Within PBEsol, SnSi11 (C222) (-1.5% biaxial strain in the (001) plane) is found to have a volume of 15.7 Å^3/atom.

ScFeRh (Imma, No. 74) (-1.5% biaxial strain in the (001) plane) was studied in PET-OMat-S (machine-learned potential), where its volume equals 15.2 Å^3/atom.

NaTiNBr (R3m) (+1% biaxial strain in the (11-20) plane) was studied in CHGNet 0.3.0 (machine-learned potential), where its volume equals 16.6 Å^3/atom.

Within r²SCAN, rock-salt InAs (Fm-3m) is found to have a volume of 23.0 Å^3/atom. Experiment gives InAs (F-43m) a volume of 27.79 Å³/atom (diffraction).

Ag₂In₂Si (Cm, No. 8) (at 8 GPa) was studied in PET-MAD-S 1.6 (machine-learned potential), where its volume equals 17.8 Å^3/atom.

Within PBE+D3(BJ), VSnSe₄ (P3m1, No. 156) (at 1.5 GPa) is found to have a volume of 21.8 Å^3/atom.

Within rigid-ion Morse (force field), GeSi₂O₆ (C222, No. 21) (+3% biaxial strain in the (001) plane) is found to have a volume of 15.2 Å^3/atom.

Sc₂ZrSiO₇ (Cmc2₁, No. 36) was studied in SevenNet-0+D3(BJ) (machine-learned potential), where its volume equals 11.2 Å^3/atom.

Within MEAM (force field), rock-salt titanium nitride (Fm3̄m, No. 225) (-0.75% biaxial strain in the (110) plane) is found to have a volume of 9.4 Å^3/atom. In experiments on unstrained TiN (Fm-3m), the volume is 9.51 Å³/atom (diffraction).

Within CHGNet 0.3.0+D3(BJ) (machine-learned potential), gallium oxide (Ga₂O₃) (R3̄, No. 148) is found to have a volume of 10.3 Å^3/atom. Experiment gives Ga2O3 (C2/m) a volume of 10.44 Å³/atom (273 K, diffraction).

NbMoN₂ (P3̄m1, No. 164) was studied in AM05, where its volume equals 10.1 Å^3/atom.

WMo₂Si₆ (C222, No. 21) (-1% biaxial strain in the (010) plane) was studied in PBEsol, where its volume equals 13.1 Å^3/atom.

Within PBE, fluorite-type cobalt disilicide is found to have a volume of 12.9 Å^3/atom. When it is measured, the volume is 12.87 Å³/atom (diffraction).

ordered Hf₀.₅Ti₀.₅Si₂ (Amm2, No. 38) (+0.75% uniaxial strain along [100]) was studied in revPBE, where its volume equals 15.7 Å^3/atom.

Within r²SCAN, ordered Hg₀.₅Zn₀.₅Se (P3m1, No. 156) (+0.8% biaxial strain in the (10-10) plane) is found to have a volume of 26.2 Å^3/atom.

Within MACE-MPA-0 (machine-learned potential), ordered AlP₀.₅As₀.₂₅Sb₀.₂₅ (R3m, No. 160) is found to have a volume of 23.2 Å^3/atom.

Within PBE+D3(BJ), Ca₂CdSnCl₈ (P4mm, No. 99) (at 3 GPa) is found to have a volume of 24.9 Å^3/atom.

Within PET-OMat-S (machine-learned potential), TaCrP₈ (C2, No. 5) (-1% biaxial strain in the (001) plane) is found to have a volume of 15.8 Å^3/atom.

C54 titanium disilicide (Fddd, No. 70) (-2.4% biaxial strain in the (001) plane) was studied in PET-OMAD-S (machine-learned potential), where its volume equals 13.2 Å^3/atom. As measured, unstrained TiSi2 (Fddd) has a volume of 14.14 Å³/atom (diffraction).

ordered Zr₀.₅Ti₀.₅PtSi₂ (Pm, No. 6) (-0.75% biaxial strain in the (010) plane) was studied in PBE, where its volume equals 15.2 Å^3/atom.

Ta2O5 (I4/mmm) was studied in PBEsol, where its volume equals 18.9 Å^3/atom. Experiment gives Ta2O5 (Pmmm) a volume of 12.73 Å³/atom (diffraction).

Within MACE-MPA-0 (machine-learned potential), TiMoN₂ (P6₃/mmc, No. 194) (-2% biaxial strain in the (0001) plane) is found to have a volume of 9.6 Å^3/atom.

Within rigid-ion Morse (force field), MgZnSiO4 (Imma) (-0.8% biaxial strain in the (001) plane) is found to have a volume of 9.8 Å^3/atom.

Within MACE-MPA-0 (machine-learned potential), LaScTa2O8 (Cm) is found to have a volume of 13.9 Å^3/atom.